Crystal; Symmetry; System; Method; Remark; Result; measured
Fr2K2OI2; I4/mmm; -; PBEsol; doubtful; static dielectric constant 7.3; -
wolframite-type NiWO4; -; (001) biaxial strain, ε = -1%; PBEsol+DMFT; not the ground state; "largest lasting moment of a d shell in the paramagnet 1.843 μB; largest instantaneous moment of a d shell 1.891 μB"; -
Ca2MgS3; P-3m1; -; PBEsol; -; mean electron effective mass 0.43 m_e; -
Cd2PCl2; C2/m; -; MS0; -; volume 24.9 Å³/atom; Cd2PCl2 (P21/c): volume = 23.90 Å³/atom (diffraction)
HgZn7Se8; P3m1; -; r2SCAN+D4; doubtful: it includes the strain energy of another functional's geometry; formation energy -0.75 eV/atom; -
IrTeI; P3m1; -; PET-MAD-S 1.6+D3(BJ) (machine-learned potential); -; "elastic constant C44 11.91 GPa; Poisson's ratio (Hill average) 0.269"; -
ZnS; P3m1; (0001) biaxial strain, ε = +1.6%; r2SCAN; without LO-TO splitting; highest zone-center phonon frequency 336 cm-1; unstrained ZnS (F-43m): highest zone-centre phonon = 278 cm⁻¹ (at 16 K, by Raman scattering)
B2NP; P-4m2; -; GFN1-xTB (tight binding); -; "elastic constant C13 135.2 GPa; elastic constant C33 456.6 GPa; elastic constant C44 220.4 GPa; Poisson's ratio (Hill average) 0.181; Vickers hardness (empirical estimate) 28.81 GPa; longitudinal speed of sound in a polycrystal 12.53 km/s"; -
CsNa2BiBr6; R3; +2.4% biaxial strain in the (0001) plane; r2SCAN; -; calculated smallest direct gap 3.989 eV; -
Ti2Ni2Si; Immm; -; r2SCAN; -; formation energy -0.59 eV/atom; -
BaCdAsH; P4/nmm; -; rev-vdW-DF2; -; calculated band gap 0.70 eV; -
TaW2Ga; P4/mmm; on the lattice of TaV2Ga; LDA; -; "density of states within about 0.2 eV of the Fermi level 0.739 states/eV per atom; mean Fermi velocity 3.790 10⁵ m/s"; -
ZnSc2ZrN4; I-4; -; r2SCAN; -; volume 14.1 Å³/atom; -
Ta2InC; R3m; -; PET-OMat-S (machine-learned potential); -; volume 15.8 Å³/atom; -
BeAl2Te3Se; P1; under uniaxial strain of -3% in the [100] direction; PET-MAD-S 1.6 (machine-learned potential); -; volume 27.1 Å³/atom; -
Y2Sc2GaN5; Immm; -; HSE06; -; volume 12.4 Å³/atom; -
WNb5C6; P-6m2; -; HSE06; -; formation energy -0.21 eV/atom; -
Li2MgZnSb2; P-4m2; -; r2SCAN; -; calculated band gap 1.27 eV; -
CaMgAu2; P4/mmm; -; PBEsol; doubtful: it relaxed to a cell whose proportions differ from the given one's by over 8%; density of states within about 0.4 eV of the Fermi level 0.389 states/eV per atom; -
PbGeSi4; Cm; -; r2SCAN+rVV10; doubtful: it includes the strain energy of another functional's geometry; formation energy 0.17 eV/atom; -
AlS; R-3m; at the lattice parameters of GaS; N12-SX; -; calculated band gap 1.99 eV; -
Li2Ba2ZrSe5; C2/m; -; PBEsol; -; "hole mass (harmonic mean over directions) 0.480 m_e; shear modulus (Hill average) 21.48 GPa; Young's modulus (Hill average) 54.31 GPa; highest zone-centre vibration of the computed cell 409.5 cm⁻¹; Poisson's ratio (Hill average) 0.264; longitudinal speed of sound in a polycrystal 3.641 km/s"; -
InAl3PAs3; Pmm2; at 4 GPa; LDA; -; calculated smallest direct gap 1.151 eV; -
Sr3As2; P-3m1; -; HSE06; doubtful: it relaxed to a cell whose proportions differ from the given one's by over 8%; hole mass (harmonic mean over directions) 0.450 m_e; -
WRuPtPd; Pmmm; -; PBEsol; -; formation energy -0.07 eV/atom; -
Ag2ScPd2; C2/m; -; PET-MAD-S 1.6 (machine-learned potential); -; formation energy -0.50 eV/atom; -
Ga5N3PAs; Imm2; -; PBEsol; -; lowest optical phonon at the zone centre (negative if imaginary) 59.95 cm⁻¹; -
K2RhO2F; P-3m1; -; SOGGA11; -; formation energy -1.07 eV/atom; -
Ca2RuIrGaSi; Pmm2; -; LAK; doubtful: it includes the strain energy of another functional's geometry; formation energy -0.68 eV/atom; -
TlFeS2; C2/m; -; LDA; "not the ground state; doubtful"; density of states within about 0.4 eV of the Fermi level 0.601 states/eV per atom; -
NiPtAl4; P4/mmm; -; HSE06; -; volume 16.1 Å³/atom; -
Bi2Si2O7; C2/m; -; HSE06; -; calculated smallest direct gap 3.540 eV; -